{"compound": "U₈TiSb₈Te₇", "space_group": "I4mm", "method": "r²SCAN+rVV10", "formation energy [eV/atom]": -0.72}
{"compound": "Ag16Sn7TcSe16S8", "space_group": "Pm", "method": "r²SCAN+rVV10", "formation energy [eV/atom]": -0.24}
{"compound": "ordered ZnGe₀.₅Si₀.₅P₂", "space_group": "I-4", "method": "r2SCAN", "formation energy [eV/atom]": -0.34}
{"compound": "Hf₄FeSn₂ intermetallic", "space_group": "I4/mcm", "method": "r2SCAN", "formation energy [eV/atom]": -0.24}
{"compound": "MnP-type cobalt monophosphide", "lab value": "formation enthalpy -35 kcal/mol (298 K)", "method": "PBEsol", "formation energy [eV/atom]": -0.72}
{"compound": "LTON", "space_group": "I2₁2₁2₁", "method": "r2SCAN", "formation energy [eV/atom]": -3.00}
{"compound": "Ga₂AlAsTe₃", "space_group": "P222₁", "method": "r2SCAN", "formation energy [eV/atom]": -0.45}
{"compound": "Y₂ScNi intermetallic", "space_group": "Pnma", "method": "r2SCAN", "formation energy [eV/atom]": -0.20}
{"compound": "La3FeO6", "space_group": "Cmc21", "method": "r2SCAN", "formation energy [eV/atom]": -3.23}
{"compound": "KLaSiO₄", "space_group": "Pnma", "method": "r2SCAN", "formation energy [eV/atom]": -3.14}
{"compound": "CdVO₃Cl", "space_group": "Pnma", "method": "HSE06", "formation energy [eV/atom]": -1.94}
{"compound": "ZrTi2", "space_group": "P6/mmm", "method": "r2SCAN", "formation energy [eV/atom]": 0.03}
{"compound": "NaInTe₂ (sodium indium telluride)", "space_group": "Ibam", "method": "HSE06", "formation energy [eV/atom]": -0.71}
{"compound": "silver orthosilicate", "space_group": "P4₂/n", "method": "r²SCAN+rVV10", "formation energy [eV/atom]": -1.13}
{"compound": "distrontium silicate", "space_group": "Pnma", "lab value": "formation enthalpy -2305 kJ/mol (orthorhombic, 298 K)", "method": "r2SCAN", "formation energy [eV/atom]": -3.24}
{"compound": "ScSbS₃", "space_group": "Pnma", "method": "r²SCAN+rVV10", "formation energy [eV/atom]": -1.27}
{"compound": "kesterite copper zinc tin sulphide", "lab value": "formation enthalpy -467.6 kJ/mol", "method": "r2SCAN", "formation energy [eV/atom]": -0.58}
{"compound": "Mn₂Pd₄InSb (manganese palladium indium antimonide)", "space_group": "R-3m", "method": "r2SCAN", "formation energy [eV/atom]": -0.51}
{"compound": "B₂CS", "space_group": "R3m", "method": "r²SCAN+rVV10", "formation energy [eV/atom]": -0.10}
{"compound": "YInTe₃ (yttrium indium telluride)", "space_group": "C2/m", "method": "r²SCAN+rVV10", "formation energy [eV/atom]": -0.98}
{"compound": "Hf₃Zn₃O (hafnium zinc oxide)", "space_group": "Fd-3m", "method": "r2SCAN", "formation energy [eV/atom]": -0.96}
{"compound": "Tl₂PdBr₄ (thallium palladium bromide)", "space_group": "P4/mmm", "method": "r²SCAN+rVV10", "formation energy [eV/atom]": -0.72}
{"compound": "β′-Mg₉Si₅", "method": "r2SCAN", "formation energy [eV/atom]": -0.13}
{"compound": "Ti₅Ru intermetallic", "space_group": "P4/mmm", "method": "r2SCAN", "formation energy [eV/atom]": -0.23}
{"compound": "Hf₃MnFe₈ intermetallic", "space_group": "P3m1", "method": "r2SCAN", "formation energy [eV/atom]": -0.19}
{"compound": "ZnFeGaO₄ (zinc iron gallium oxide)", "space_group": "Imma", "method": "r2SCAN", "formation energy [eV/atom]": -1.82}
{"compound": "Hf₂Ag intermetallic", "space_group": "I4/mmm", "method": "PBEsol", "formation energy [eV/atom]": -0.13}
{"compound": "MgHg₃Cd₈S₁₂ (magnesium mercury cadmium sulfide)", "space_group": "P1", "method": "HSEsol", "formation energy [eV/atom]": -0.70}
{"compound": "LiAg₇Hf₄(PO₄)₈", "space_group": "P1", "method": "r²SCANh", "formation energy [eV/atom]": -2.37}
{"compound": "TiSn2O4", "space_group": "P42/mbc", "method": "r²SCAN+rVV10", "formation energy [eV/atom]": -2.27}
{"compound": "TbNi2P2", "space_group": "I4/mmm", "method": "r2SCAN", "formation energy [eV/atom]": -1.11}
{"compound": "FeRhSb₆ (iron rhodium antimonide)", "space_group": "C2/m", "method": "r2SCAN", "formation energy [eV/atom]": -0.20}